1. Sn2Pb3Si3 (Cmm2): r²SCAN a-axis lattice constant 8.772 Å, unit-cell parameter b 8.869 Å, lattice parameter c 6.367 Å, density ρ 6.324 g/cm3, mean distance to the closest neighbouring atom 2.596 Å, minimum first-shell coordination distance d_min of Si 2.446 Å
2. CsCl-type PdCu, pressurized to 4 GPa: r²SCAN a-axis lattice constant 2.958 Å, density ρ 10.90 g/cm3, mean distance to the closest neighbouring atom 2.562 Å, minimum first-shell coordination distance d_min of Cu 2.562 Å, maximum distance from Cu to its first-shell neighbors 2.562 Å, volumetric strain -2.163 % [observed: PdCu (CsCl type, Pm-3m) at ambient pressure: a = 2.99 Å]
3. Ga2Al5As2Sb5 (R3m), uniaxial strain ∥ [0001]: +1.2%: HSE06 a-axis lattice constant 4.250 Å, lattice parameter c 74.01 Å, density ρ 4.446 g/cm3, mean distance to the closest neighbouring atom 2.582 Å, minimum first-shell coordination distance d_min of Ga 2.488 Å, maximum distance from Ga to its first-shell neighbors 2.666 Å
4. LaAlTe2 (Pm), uniaxial strain ∥ [001]: -1.2%: HSE06 a-axis lattice constant 4.479 Å, unit-cell parameter b 4.420 Å, lattice parameter c 6.245 Å, density ρ 6.023 g/cm3, mean distance to the closest neighbouring atom 2.856 Å, minimum first-shell coordination distance d_min of Al 2.668 Å
5. ordered Mg0.5Zn0.5Te (I-42d): r²SCAN a-axis lattice constant 6.313 Å, lattice parameter c 12.50 Å, density ρ 4.599 g/cm3, mean distance to the closest neighbouring atom 2.693 Å, avg. distance from Mg to its 4 NNs 2.793 Å
6. foordite (SnNb2O6), -3% (001) biaxial strain: r²SCAN a-axis lattice constant 16.65 Å, unit-cell parameter b 4.744 Å, lattice parameter c 5.726 Å, density ρ 5.881 g/cm3, mean distance to the closest neighbouring atom 1.898 Å, minimum first-shell coordination distance d_min of Sn 2.134 Å [observed: SnNb2O6 (C2/c): a = 17.12 Å (film, 20 nm, X-ray diffraction, on the paper's own axes)]
7. PtNiSi (P3m1): r²SCAN a-axis lattice constant 3.855 Å, lattice parameter c 6.269 Å, density ρ 11.60 g/cm3, mean distance to the closest neighbouring atom 2.318 Å, minimum first-shell coordination distance d_min of Pt 2.383 Å, maximum distance from Pt to its first-shell neighbors 2.854 Å
8. ordered Sn0.25Si0.25Ge0.5 (P3m1): r²SCAN a-axis lattice constant 4.127 Å, lattice parameter c 20.28 Å, density ρ 4.865 g/cm3, mean distance to the closest neighbouring atom 2.473 Å
9. Ca4BiTe2Br (I4/mmm), pressurized to 1.5 GPa: HSE06 a-axis lattice constant 6.269 Å, lattice parameter c 12.67 Å, density ρ 4.696 g/cm3, mean distance to the closest neighbouring atom 3.114 Å, minimum first-shell coordination distance d_min of Br 3.135 Å, maximum distance from Br to its first-shell neighbors 3.257 Å
10. SrTaO3 (Imma): r²SCAN a-axis lattice constant 5.691 Å, unit-cell parameter b 8.046 Å, lattice parameter c 5.709 Å, density ρ 8.043 g/cm3, mean distance to the closest neighbouring atom 2.153 Å
11. bismuthinite (Bi2S3) (Pnma), uniaxial strain ∥ [001]: -0.8%: r2SCAN+D3(BJ) a-axis lattice constant 11.38 Å, unit-cell parameter b 3.989 Å, lattice parameter c 10.98 Å, density ρ 6.845 g/cm3, mean distance to the closest neighbouring atom 2.656 Å, minimum first-shell coordination distance d_min of Bi 2.610 Å [observed: Bi2S3 (Pnma): a = 11.322 Å (powder X-ray diffraction, on the paper's own axes); unstrained Bi2S3 (bismuthinite, stibnite type, Pnma): density = 6.8081 g/cm³ (299 K, X-ray diffraction)]
12. Co2AlSi2 (P-3m1), +1% (0001) biaxial strain: r²SCAN a-axis lattice constant 3.932 Å, lattice parameter c 4.561 Å, density ρ 5.464 g/cm3, mean distance to the closest neighbouring atom 2.271 Å, minimum first-shell coordination distance d_min of Al 2.386 Å, maximum distance from Al to its first-shell neighbors 2.386 Å
13. Fr2MoOCl5 (I4mm): HSE06 a-axis lattice constant 7.495 Å, lattice parameter c 10.66 Å, density ρ 4.079 g/cm3, mean distance to the closest neighbouring atom 2.556 Å
14. WSCl4 (P-1), pressurized to 1.5 GPa: r2SCAN+D3(BJ) a-axis lattice constant 5.880 Å, unit-cell parameter b 6.688 Å, lattice parameter c 7.968 Å, density ρ 4.196 g/cm3, mean distance to the closest neighbouring atom 2.227 Å, minimum first-shell coordination distance d_min of S 2.080 Å [observed: WSCl4 (P-1): a = 6.092 Å (single crystal, single-crystal X-ray diffraction, on the paper's own axes); WSCl4 (P-1) at ambient pressure: density = 3.76 g/cm³ (single crystal, X-ray density, X-ray diffraction)]
15. K2HgSnSe4 (I-42m), pressurized to 4 GPa: r²SCAN a-axis lattice constant 7.732 Å, lattice parameter c 6.842 Å, density ρ 5.792 g/cm3, mean distance to the closest neighbouring atom 2.736 Å, minimum first-shell coordination distance d_min of Se 2.537 Å, maximum distance from Se to its first-shell neighbors 2.691 Å [observed: K2HgSnSe4 (tetragonal) at ambient pressure: density = 5.237 g/cm³ (X-ray density); K2HgSnSe4 (I-42m) at ambient pressure: a = 8.068, c = 6.95 Å (diffraction)]
16. YCuAl (P-62m): r²SCAN a-axis lattice constant 7.156 Å, lattice parameter c 3.858 Å, density ρ 5.225 g/cm3, mean distance to the closest neighbouring atom 2.725 Å [observed: a = 7.046, c = 4.038 Å (hexagonal ZrNiAl type, 300 K, powder XRD)]
17. In2Ga3NAs4 (R3m), +1% (0001) biaxial strain: r²SCAN a-axis lattice constant 4.015 Å, lattice parameter c 48.60 Å, density ρ 5.524 g/cm3, mean distance to the closest neighbouring atom 2.350 Å, minimum first-shell coordination distance d_min of In 2.382 Å, maximum distance from In to its first-shell neighbors 2.651 Å
18. BaMg4Ge2Si (P4/mmm): PBEsol a-axis lattice constant 4.599 Å, lattice parameter c 8.649 Å, density ρ 3.703 g/cm3, mean distance to the closest neighbouring atom 2.790 Å
19. YGaH6 (R-3m): r²SCAN a-axis lattice constant 4.290 Å, lattice parameter c 12.87 Å, density ρ 4.001 g/cm3, mean distance to the closest neighbouring atom 1.797 Å
20. MgZnCdO3 (P1): PBEsol a-axis lattice constant 5.734 Å, unit-cell parameter b 5.766 Å, lattice parameter c 5.788 Å, density ρ 5.291 g/cm3, mean distance to the closest neighbouring atom 2.003 Å
21. Ga2NSb (Pmc21), +1.2% uniaxial strain along [100]: r²SCAN a-axis lattice constant 3.738 Å, unit-cell parameter b 6.586 Å, lattice parameter c 6.114 Å, density ρ 6.072 g/cm3, mean distance to the closest neighbouring atom 2.165 Å, minimum first-shell coordination distance d_min of Sb 2.602 Å
22. NaBa2AgBr6 (R3), pressurized to 2 GPa: r²SCAN a-axis lattice constant 7.881 Å, lattice parameter c 16.92 Å, density ρ 4.844 g/cm3, mean distance to the closest neighbouring atom 2.847 Å, minimum first-shell coordination distance d_min of Ag 2.755 Å, maximum distance from Ag to its first-shell neighbors 2.850 Å
23. SrCdAsI (R-3m): r2SCAN+D3(BJ) a-axis lattice constant 4.509 Å, lattice parameter c 43.98 Å, density ρ 5.172 g/cm3, mean distance to the closest neighbouring atom 2.977 Å, minimum first-shell coordination distance d_min of Cd 2.740 Å, maximum distance from Cd to its first-shell neighbors 2.807 Å
24. GaB2P2Sb (P3m1), pressurized to 20 GPa: r²SCAN a-axis lattice constant 3.425 Å, lattice parameter c 8.560 Å, density ρ 5.252 g/cm3, mean distance to the closest neighbouring atom 2.025 Å, minimum first-shell coordination distance d_min of Ga 2.184 Å, maximum distance from Ga to its first-shell neighbors 2.233 Å